First-principles data

Formula; Space group; Case; Theory; Remark; Calculated electronic band gap [eV]; experiment
ε-FeSi; -; (111) biaxial strain, ε = +1%; PBE0; -; 2.3; unstrained FeSi (P213): band gap = 0.06 eV (electrical transport)
CoPdNi2; Pmm2, No. 25; (010)-plane biaxial strain: +2.4%, cell clamped out of plane; DFT (PBE); -; 0.0; -
BaPbHf2O6; Pmm2, No. 25; -; HSE06@PBE; -; 5.0; -
Ti3Co3Ge2Si; P-6; -1.5% biaxial strain in the (10-10) plane; DFT (PBE); -; 0.0; -
SnPbGe2; P-4m2, No. 115; uniaxial strain ∥ [001]: -3%; DFT (PBE); -; 0.0; -
CuPt-ordered GaP0.5As0.5; -; -; WC; -; 0.9; GaP0.5As0.5 (alloy, F-43m): band gap = 2.05 eV
HfSn2N4; Pm; on the lattice of GeSn2N4; DFT (PBEsol); -; 1.0; -
Cu4Zn4AsP3; P-43m, No. 215; -; r2SCAN meta-GGA; doubtful: so small a gap may close between the k-points; 0.1; -
Hg3Zn3SeTe5; P3m1; +1.5% biaxial strain in the (0001) plane, other dimensions held; HSE06 hybrid DFT; -; 0.5; -
alpha-Si3N4; P31c, No. 159; (0001)-plane biaxial strain: -3.6%, cell clamped out of plane; HSE06@PBE; -; 6.6; unstrained Si3N4 (P31c): optical gap = 5.6 eV (powder, diffuse reflectance edge)
In2Hf2O7; Fd-3m; at 6 GPa; HSE06@PBE; -; 1.9; -
GeSi3; P21/m; at 3 GPa; DFT (PBE); -; 0.2; -
CrNbC; P2/m, No. 10; -; DFT-LDA; -; 0.0; -
ZrS2; -; two-dimensional (2D) nanosheet, strained +1% along both in-plane axes; GFN1-xTB (tight binding); -; 1.0; -
Ti2ZrMoC4; C2/m, No. 12; (001) biaxial strain, ε = +0.75%; DFT (PBE); -; 0.0; -
FeCoPtNi; Pmmm, No. 47; (001) biaxial strain, ε = +0.8%; PW91; -; 0.0; -
HfZrNbN3; P3m1, No. 156; (10-10) biaxial strain, ε = +1.2%; r2SCAN meta-GGA; -; 0.0; -
PbSnH4; P4/nmm, No. 129; -; r2SCAN+rVV10; -; 0.0; -
MnFeCo2Ni4; Pmm2, No. 25; uniaxial ε_[100] = +2%, ε_⊥ = 0; DFT (PBE); -; 0.0; -
Mo3ReS6Se2; Cm, No. 8; shear strain of +1.5% between the [100] and [010] directions; r2SCAN+D3(BJ); -; 0.0; -
L12 Pd3Au; -; (110) biaxial strain, ε = +1%; DFT (PBEsol); -; 0.0; -
AlP; R-3m, No. 166; using the GaP cell parameters; DFT (PBEsol); -; 0.5; unstrained AlP (zincblende, F-43m): band gap = 2.45 eV (298 K, indirect)
Al2NP; R3m, No. 160; (0001) biaxial strain, ε = +0.75%; r2SCAN meta-GGA; -; 0.0; -
ordered Ge0.2Si0.8C; P3m1, No. 156; using the HfSi4C5 cell parameters; HSE06@PBE; -; 2.5; -